Computed values

ScInAl2N4 (space group R-3m), -2.4% biaxial strain in the (0001) plane | PBEsol on HSE06 bands + spin-orbit coupling | electron mobility at 300 K (mean over directions) 246.3 cm²/(V s) | electron mobility at 300 K (in the strained plane, on average) 267.3 cm²/(V s) | electron mobility at 300 K (normal to the strained plane) 204.4 cm²/(V s) | hole mobility at 300 K (in the strained plane, on average) 75.99 cm²/(V s)
Ti3BC3 (space group P4/mmm), in the Sc3BC3 lattice | r²SCAN | phonon-limited resistivity at 300 K 63.3 μΩ cm
ordered Cd0.5Zn0.5Se0.5Te0.5 (space group P3m1) | HSE06 | calculated band gap 1.09 eV
ZrSnO4 (space group Cmmm), superlattice period 1 + 1 | r²SCAN | volume 12.5 Å³/atom
La2ScAu (space group P4mm) | LDA | volume 25.4 Å³/atom
ZnPtO3 (space group R3c) | r²SCAN | calculated band gap 1.25 eV
ordered Mg0.25Zn0.75S0.75Se0.25 (space group Amm2) | PBEsol0 | calculated band gap 3.69 eV
ordered Mg0.5Zn0.5Se (space group P-4m2), at p = 2 GPa | GGA-PBEsol | lowest optical phonon at the zone centre (negative if imaginary) 65.84 cm⁻¹ | mean lattice thermal conductivity at 300 K 11.07 W/(m K) | lattice thermal conductivity across the c axis at 300 K 11.94 W/(m K) | lattice thermal conductivity along the c axis at 300 K 9.344 W/(m K) | mean lattice thermal conductivity at 300 K with a single isotope of each element 11.52 W/(m K)
Ba3HfZrSnO9 (space group P3m1) | MACE-MPA-0+D3(BJ) (machine-learned potential) (remark: without LO-TO splitting) | highest zone-center phonon frequency 748 cm-1
ordered In0.4Ga0.6As0.4Sb0.6 (space group R3m) | SevenNet-0 (machine-learned potential) | lowest optical phonon at the zone centre (negative if imaginary) 26.80 cm⁻¹
tetragonal rutile SnO2 | rev-vdW-DF2 | lowest optical phonon at the zone centre (negative if imaginary) 96.05 cm⁻¹
InCl2Br (space group C2/m) | PET-OMat-S+D3(BJ) (machine-learned potential) | volume 28.4 Å³/atom
TlPS3 (space group Immm) | M06 | calculated band gap 3.45 eV
Zn2Ge3O8 (space group C2/m) | GGA-PBEsol | volume 10.4 Å³/atom; vs measured: Zn2Ge3O8 (P4332): volume 10.65 Å³/atom (diffraction)
Zr3BN (space group R-3) | r²SCAN | density of states within about 0.2 eV of the Fermi level 0.667 states/eV per atom
ZrOsIrAl (space group F-43m) | vdW-DF | formation energy -0.78 eV/atom